First-principles data

| Compound | Space group | System | observed | Functional | Remark | Result |
|---|---|---|---|---|---|---|
| strontianite (strontium carbonate) | - | - | formation enthalpy -291.4 kcal/mol, or -2.527 eV/atom (strontianite) | PET-OMat (a learned potential that was trained on PBE), at its own relaxed structure and not DFT's | - | formation energy from the elements -2.3 eV/atom |
| caesium hexafluorohafnate (Cs2HfF6) | P-3m1 | - | a = 6.39, c = 5 Å (hexagonal, powder, X-ray diffraction card) | revPBE+D3 | - | cell length a 6.542 Å; unit-cell parameter c 5.180 Å |
| CuHg(SeO3)2 | P2_1/c | - | - | optB88-vdW | - | calculated E_gap 0.9 eV |
| Pb4(BO3)2(SO4) | P2_1/c | on the r2SCAN structure | band gap 4.03 eV (monoclinic) | HSE06 with spin-orbit coupling | - | calculated min. direct gap 4.13 eV |
| beta-tripotassium hexafluoroaluminate | I4/m | - | K3AlF6 (I41/a): formation enthalpy -3330 kJ/mol (298 K, thermochemical tables) | PET-OMATPES (a learned potential that was trained on r²SCAN), at its own relaxed structure and not DFT's | - | formation energy from the elements -3.5 eV/atom |
| La2MgTiO6 | P21/c | - | volume 12.10 Å³/atom (diffraction) | vdW-DF3-opt2 | - | cell volume per atom 12 Å^3/atom |
| antifluorite sodium monosulfide | - | - | formation enthalpy -366.2 kJ/mol, or -1.265 eV/atom (298 K, evaluated thermochemical data) | HSE06+D3 | - | formation energy from the elements -1.3 eV/atom |
| sulvanite Cu3VS4 | P-43m | - | - | vdW-DF3-opt2 | - | formation energy from the elements -0.6 eV/atom |
| rubidium silver vanadium sulfide Rb2AgVS4 | Fddd | on the r2SCAN+rVV10 structure | - | HSE06 | - | calculated E_gap 2.4 eV |
| rutile-type ruthenia | - | - | highest zone-centre phonon 716 cm⁻¹ (rutile, single crystal, B2g, highest of Raman-active modes only, Raman scattering) | vdW-DF2 | without LO-TO splitting | highest optical phonon frequency at Γ 640 cm-1 |
| 2MC-Sb5O7I | - | - | - | r²SCANh | - | cell length a 6.850 Å; b 12.960 Å; unit-cell parameter c 13.647 Å; ∠(a, c) 120.96 degrees |
| cubic perovskite potassium trifluoromanganate | Pm-3m | - | ordered moment 5.1 μB (perovskite, for Mn, neutron diffraction) | r²SCAN+rVV10 | - | local spin moment on Mn 4.18 μB |